Calculated properties

PBE gives Ba₂FeNbO₆ (space group Amm2, #38) (ferromagnetic (001) sheets with alternating magnetization) a lattice constant a of 8.316 Å, a lattice constant b of 5.759 Å, a lattice constant c of 5.768 Å, a density of 6.245 g/cm³ and a mean distance to the nearest neighbour of 2.119 Å. PBE predicts that LiBiF6 (space group R-3) (remark: doubtful) has a hole mass (harmonic mean over directions) of 6.886 m_e. PBEsol gives Ga₃AlAs₄ (space group P3m1, #156) (+1.5% (0001) biaxial strain) a strain normal to the (0001) plane of -0.634 %. PBEsol predicts that Ba₃Hf₂Te₇ (space group I4/mmm, #139) has an energy of formation of -1.19 eV/atom. LDA gives TiMoSi₄ (space group Amm2, #38) (+2.4% (100) biaxial strain) a density of states within about 0.2 eV of the Fermi level of 0.594 states/eV per atom. vdW-DF-cx predicts that WMoS2Te2 (space group Pm) (+0.8% uniaxial strain along [010]) has a calculated band gap of 0.00 eV. PBE predicts that Ag₇CuNi₄Sn₄ (space group Pm, #6) (-2% (010) biaxial strain) has a lattice constant a of 5.694 Å, a lattice constant b of 4.541 Å, a lattice constant c of 10.40 Å, a density of 9.565 g/cm³, a mean distance to the nearest neighbour of 2.678 Å and a shortest distance from Ag to its first shell of neighbours of 2.657 Å. PET-MAD-S 1.6 (machine-learned potential) predicts that an ultrathin sheet of InBr has a lowest optical phonon at the zone centre (negative if imaginary) of 22.55 cm⁻¹. PBE predicts that defect chalcopyrite ZnAl₂Se₄ (uniaxial strain ε = -3% along [001]) (remark: without LO-TO splitting) has a top optical phonon of 361 cm-1. LDA predicts that an ultrathin sheet of MoS₂ has a lattice constant a of 3.123 Å, a mean distance to the nearest neighbour of 2.381 Å and a height between the outermost atoms of 3.111 Å. LDA predicts that Sb₂AsClI₂ (space group Pmc2₁, #26) has a hole mass (harmonic mean over directions) of 0.877 m_e. PBE gives SrSnO₃ (space group Imma, #74) (+0.75% (001) biaxial strain) an energy relative to the unstrained cell of 1.112 meV/atom and a mean in-plane stress, positive in tension of 1.871 GPa. PBEsol predicts that cubic Li₂S (-1% (001) biaxial strain) has a static permittivity of 7.3. r²SCAN gives PbGeSi₄ (space group P3m1, #156) a volume of 23.4 Å³/atom. PBE gives Mg₂Al₂O₅ (space group P1̄, #2) an energy of formation of -2.80 eV/atom. HSE06@PBE predicts that Na₄B₂O₅ (space group C2/c, #15) has a calculated band gap of 5.39 eV. PBE+D3(BJ) gives TaNbMo₂O₁₁ (space group R3m, #160) an energy of formation of -2.33 eV/atom. revTPSS gives WB4 (space group Immm) (on the lattice of CrB4) a calculated band gap of 0.00 eV. PBE gives PtRhCo₂ (space group R3̄m, #166) a Drude plasma energy (along c) of 4.808 eV, a resistivity times mean free path, ρλ (mean over directions) of 5.789 10⁻¹⁶ Ω m², a resistivity times mean free path, ρλ (in the basal plane) of 4.930 10⁻¹⁶ Ω m² and a resistivity times mean free path, ρλ (along c) of 8.883 10⁻¹⁶ Ω m². As measured, unstrained NiFe (alloy, Fm-3m) has a saturation moment per atom of 1.64 μB (magnetic induction). vdW-DF predicts that NiFe (space group P4/nmm, #129) (-2% (110) biaxial strain) has a net moment of 1.58 μB/atom. PBEsol predicts that NaLaRu2O6 (space group Imm2) (remark: doubtful) has a volume of 11.5 Å³/atom. PBE+rVV10L gives Cu2FeGeS4 (space group I-42m) a net moment of 0.48 μB/atom. HSE06@PBE predicts that pyrochlore Cd₂Sb₂O₇ (-1% (001) biaxial strain) has a calculated band gap of 1.92 eV. PBE gives ZrIr₆Ge₃Si₃ (space group P6̄m2, #187) a density of states within about 0.4 eV of the Fermi level of 0.279 states/eV per atom.